formula & symmetry & case & observed & functional & remark & result \\
\hline
Pt4Pd6LiNi & I4/mmm & - & - & BEEF-vdW & - & E_f -0.1 eV per atom \\
NbAu & Pmma & - & - & PBEsol+DMFT & - & calculated electronic band gap 0.0 eV \\
LaPdAs2 & R-3m & - & - & PBEsol & - & elastic stiffness coefficient c13 76.14 GPa; elastic stiffness coefficient c33 116.8 GPa; elastic stiffness coefficient c44 23.37 GPa; isotropically averaged Drude plasma energy 3.474 eV; basal-plane Drude plasma energy ħω_p 3.885 eV; free-carrier plasma energy in the c direction 2.456 eV \\
cubic mercury telluride & F-43m & uniaxial strain ε = +1% along [111] & unstrained HgTe (F-43m): band gap 0 eV (a semimetal, at an unstated temperature) & HSEsol & - & calculated electronic band gap 0.0 eV \\
GaS (gallium(II) sulfide) & P6_3/mmc & starting model isostructural with NiAs & - & r2SCAN+D3(BJ) & - & DOS near E_F (about ±0.2 eV) 0.267 states/eV per atom; average Fermi velocity 8.753 10⁵ m/s; structural energy difference relative to the R-3m form 365.9 meV per atom \\
ScGa2AlN4 & R-3m & - & - & HSE12 & - & calculated E_g^dir 3.929 eV \\
TiRu2In & Fm-3m & - & - & LDA & - & frequency of the lowest Γ-point optical mode (negative values denote imaginary frequencies) 162.0 cm-1 \\
CsTaF3 & Pm-3m & - & - & r2SCAN & - & cell volume per atom 17 Å³/atom \\
SnTi2Se6 & C2/m & - & - & LDA & - & calculated electronic band gap 0.0 eV \\
HfSn2C3 & P3m1 & - & - & GLLB-SC & - & m_e* 0.61 m0 \\
PbVAsO6 & P312 & - & - & r2SCAN & doubtful & m_e* 1.39 m0 \\
RbLiHgTe2 & I-4m2 & - & - & optPBE-vdW & - & cell volume per atom 33 Å³/atom \\